With DFT (PBEsol), we obtain for FeSb2Sc3Y3 (Amm2, no. 38) (+2% uniaxial strain along [010], other dimensions held) a DOS within ~0.2 eV of EF of 1.058 states/eV per atom, a total energy per atom referenced to zero strain of 2.990 meV atom⁻¹ and an axial stress under uniaxial loading (tensile positive) of 2.057 GPa. Calculations on PdPt3Si4 (Pm, no. 6) with DFT (PBE) yield a DOS within ~0.2 eV of EF of 0.233 states/eV per atom. Calculations on Pt (platinum) with DFT (PBEsol) yield a DOS within ~0.2 eV of EF of 1.786 states/eV per atom, a mean magnitude of the group velocity on the Fermi surface of 4.309 10⁵ m/s, a G_Hill of 67.03 GPa, a Young's modulus E in the Hill approximation of 186.8 GPa, a c11 of 360.8 GPa and a c12 of 255.9 GPa. When it is measured, the shear modulus is 61 GPa (fcc), the Young's modulus is 170 GPa (fcc), the C11 is 347 GPa (fcc) and the C12 is 251 GPa (cubic, single crystal, 298 K). Calculations on TaW (Cmmm, no. 65) (-1.2% biaxial strain in the (001) plane) with LAK yield a DOS within ~0.2 eV of EF of 0.787 states/eV per atom, a mean magnitude of the group velocity on the Fermi surface of 5.966 10⁵ m/s, a total energy per atom referenced to zero strain of 4.332 meV atom⁻¹ and an avg. in-plane stress (+ = tension) of -2.977 GPa. Calculations on Ag (C2/m) (-1.2% biaxial strain in the (001) plane) with WC yield a DOS within ~0.2 eV of EF of 0.273 states/eV per atom and a mean magnitude of the group velocity on the Fermi surface of 13.91 10⁵ m/s. Calculations on Pb2Pd3Ge (R-3m) with r2SCAN+SOC yield a DOS within ~0.2 eV of EF of 0.480 states/eV per atom. With PBE+D3(BJ), we obtain for Na2O4PbSn (P-6m2, no. 187) (at 5 GPa) a DOS within ~0.2 eV of EF of 0.116 states/eV per atom. Calculations on alpha-ThSi2-type lanthanum disilicide with DFT (PBEsol) yield a DOS within ~0.2 eV of EF of 0.512 states/eV per atom, a polarization-averaged intraband plasma energy of 5.295 eV, a Drude plasma frequency for light polarized in the basal plane of 5.295 eV, an intraband plasma energy for polarisation parallel to the c axis of 5.295 eV, a direction-averaged ρλ of 12.17 10⁻¹⁶ Ω m² and a ρλ figure of merit for basal-plane transport of 12.34 10⁻¹⁶ Ω m². With DFT (r2SCAN), we obtain for As2Cr2Sr (I4/mmm, no. 139) (+3.6% uniaxial strain along [001], other dimensions held) (remark: doubtful: it relaxed to a cell whose proportions differ from the given one's by over 8%) a DOS within ~0.2 eV of EF of 0.701 states/eV per atom, a largest local spin magnetic moment μ_spin of 3.456 μ_B, a total energy per atom referenced to zero strain of 4.492 meV atom⁻¹ and an axial stress under uniaxial loading (tensile positive) of 1.892 GPa. In experiments on unstrained As2Cr2Sr (I4/mmm), the ordered moment is 1.9 μB (polycrystal, for Cr, 12 K, neutron powder diffraction). Calculations on Nb6TlIn (Pm-3) with DFT (PBE) yield a DOS within ~0.2 eV of EF of 1.491 states/eV per atom. Calculations on AgAuSn (I4/mmm) (+3% uniaxial strain along [110], other dimensions held) with DFT (PBEsol) yield a DOS within ~0.2 eV of EF of 0.355 states/eV per atom and an axial stress under uniaxial loading (tensile positive) of 3.890 GPa. Calculations on MnP-type nickel monosilicide (Pnma, no. 62) (-1% biaxial strain in the (100) plane) with DFT (LDA) yield a DOS within ~0.2 eV of EF of 0.252 states/eV per atom, a total energy per atom referenced to zero strain of 2.451 meV atom⁻¹ and an avg. in-plane stress (+ = tension) of -3.519 GPa. Calculations on Li2LaIn (Fm-3m) with r2SCAN+rVV10 (remark: doubtful) yield a DOS within ~0.2 eV of EF of 0.235 states/eV per atom and a mean magnitude of the group velocity on the Fermi surface of 4.229 10⁵ m/s. With PBE+D3(BJ), we obtain for MoSe2TaTe2 (P3m1, no. 156) a DOS within ~0.2 eV of EF of 0.541 states/eV per atom. Calculations on RhSi (rhodium silicide) (P21/c, no. 14) (-1% biaxial strain in the (100) plane) with vdW-DF-cx (remark: doubtful) yield a DOS within ~0.2 eV of EF of 0.081 states/eV per atom. Calculations on AuCu3Ge4 (P2/m, no. 10) (+3% uniaxial strain along [100], other dimensions held) with DFT (PBEsol) yield a DOS within ~0.2 eV of EF of 0.359 states/eV per atom, a total energy per atom referenced to zero strain of 7.802 meV atom⁻¹ and an axial stress under uniaxial loading (tensile positive) of 5.268 GPa.